Calculated properties

Pb6S5Te [P2/m], (110)-oriented surface, 3.7-Å-thick slab by HSEsol+SOC => theoretical E_g 0.78 eV
SrAu3Si2 [C2/m], (100) surface, 7.3 Å film by rev-vdW-DF2 => theoretical E_g 0.00 eV
α-PbO2-type SnO2 [Pbcn], (110) surface, 3.7 Å film by DFT-LDA => theoretical E_g 1.54 eV; vs experiment: SnO2 (Pbcn): band gap = 3.74 eV (film, optical transmission)
Pb2SnS3 [Pmmn], (010)-oriented surface, 6.2-Å-thick slab by HISS => theoretical E_g 1.03 eV
Ta4In [I4/m], (001) surface, 3.5 Å film by hybrid DFT (HSE06) => theoretical E_g 0.00 eV
HfSn2S2Te3Se [P1] by HISS => theoretical E_g 0.00 eV
SrCuZnGe2, (100)-oriented film, approximately 9 Å thick, indexed in the ordered unit cell, with Cd on the outermost Zn sites by hybrid DFT (HSE06) => theoretical E_g 0.00 eV
V3C [Pmmn], (100) surface, 4.1 Å film by hybrid DFT (HSE06) => theoretical E_g 0.00 eV